Crystal & Space group & System & Method & Remark & Result & lab value \\
\hline
Na2BaGeTe4 & I-42m & - & r2SCAN+rVV10 & - & density 4.56 g/cm³; energy above competing phases 28 meV/atom; cohesive energy 3.31 eV/atom & - \\
Al$_{7}$Sb$_{2}$Te$_{8}$ & C2 & - & derived from HSE06, and from the study of doping limits (r2SCAN+rVV10, against HSE06's band edges) & - & span between the two doping limits 0.73 eV & - \\
Li2Mg22N7F25 & Pmm2 & - & r2SCAN+rVV10 & - & volume 10.5 Å³ per atom & - \\
CoCd$_{3}$ & I4/mmm & - & r2SCAN+rVV10 & - & volume 17.9 Å³ per atom & - \\
Ca$_{4}$Tc$_{5}$O$_{20}$ & C2/c & - & r2SCAN & - & density 4.09 g/cm³; energy above competing phases 20 meV/atom; cohesive energy 5.44 eV/atom; states at Fermi level 0.25 per eV per atom & - \\
Sr$_{3}$TeO$_{6}$ & R$\bar{3}$ & - & r2SCAN & - & electron self-trapping energy 0.57 eV; depth of the self-trapped electron's level 2.01 eV; self-trapping energy of an electron on a metal or metalloid 0.57 eV & - \\
Ti$_{5}$ZnSb$_{3}$ & P6$_{3}$/mcm & - & PBEsol & - & bulk modulus 129 GPa & - \\
BaLuHO$_{2}$ & Imma & - & r2SCAN & - & calculated band gap 3.18 eV & - \\
NbO(PO4) & P212121 & - & r2SCAN+rVV10 & - & volume 14.0 Å³ per atom & NbO(PO4) (P4/n): volume 11.97 Å³/atom (298 K, diffraction) \\
K$_{2}$TaVN$_{4}$ & Pbca & - & r2SCAN & - & volume 17.0 Å³ per atom & - \\
Ba4Be3SiO6N2 & Pmna & - & r2SCAN+rVV10 & - & net magnetic moment 0.00 μB per atom & - \\
LaTaON$_{2}$ & Pna2$_{1}$ & (100) surface & r2SCAN & - & surface energy 1.51 J/m² & - \\
Mg$_{2}$CdS$_{3}$ & Cmc2$_{1}$ & - & r2SCAN & - & calculated band gap 3.20 eV & - \\
Pt$_{8}$Ag$_{14}$F & R$\bar{3}$m & - & r2SCAN & - & density 13.99 g/cm³; energy above competing phases 10 meV/atom; cohesive energy 3.92 eV/atom; states at Fermi level 0.34 per eV per atom & - \\
NdMo$_{2}$Fe$_{10}$ & Immm & - & r2SCAN & 4f moments left out & net magnetic moment 1.80 μB per atom & NdMo2Fe10 (ThMn12 type, I4/mmm): saturation moment per atom 1.26 μB (4.2 K) \\
Mg2In4SeS7 & Cm & - & r2SCAN+rVV10 & - & net magnetic moment 0.00 μB per atom & - \\
NiIrGe2 & P21 & - & r2SCAN+rVV10 & - & density 12.09 g/cm³; energy above competing phases 208 meV/atom; cohesive energy 5.30 eV/atom; states at Fermi level 0.48 per eV per atom & - \\
Fe$_{3}$Ni$_{5}$Al & Cmmm & - & r2SCAN & - & formation energy -0.20 eV per atom & - \\
Ba3Ti3O6(BO3)2 & P-62m & - & r2SCAN & - & net magnetic moment 0.00 μB per atom & - \\
BaNb$_{2}$O$_{6}$ & C222$_{1}$ & F$_\text{i}$ & the study of a defect (r2SCAN, against HSE06's band edges) & - & defect's formation energy in mid-gap, under the growth that favours it 1.39 eV; mid-gap cost of interstitial F from its element -1.53 eV & - \\
Co$_{3}$Ge$_{2}$ & R$\bar{3}$m & - & r2SCAN & - & density 8.24 g/cm³; energy above competing phases 58 meV/atom; cohesive energy 4.40 eV/atom; states at Fermi level 0.38 per eV per atom & - \\
Sc$_{23}$SnSe$_{24}$S$_{24}$ & P$\bar{1}$ & - & r2SCAN & - & volume 21.6 Å³ per atom & - \\
Lu$_{5}$MgAl$_{5}$SiO$_{18}$ & P2$_{1}$ & - & r2SCAN & - & shear modulus 128 GPa; Young's modulus 322 GPa & - \\
Zr4O6(OH)4·H2O & C2/c & - & r2SCAN & - & bulk modulus 79 GPa & - \\